According to HSE, HfAuAl (F4̄3m) has a computed Eg (direct) of 1.054 eV. Experimentally, Ba3PbO (Pm-3m) has a volume of 32.54 Å³/atom (diffraction). According to GGA-PBEsol, inverse perovskite Ba₃PbO (Pm3̄m) has an atomic volume of 31.7 Å³ per atom. Measurements on K2ZnS2 (Ibam) find an optical gap of 3.9 eV (powder, diffuse reflectance). At the DD-RSH-CAM level, K2ZnS2 (Ibam) shows a computed Eg (direct) of 4.882 eV. According to HSE, Ca2Ga2O5 (Fmmm) has a ρ of 4.520 g/cc, a mean nearest-neighbor separation of 1.972 Å, a unit-cell parameter a of 7.704 Å, a lattice parameter b of 7.882 Å, a c lattice constant of 14.50 Å and a mean bond length at the Ga site for 4-fold coordination of 1.910 Å.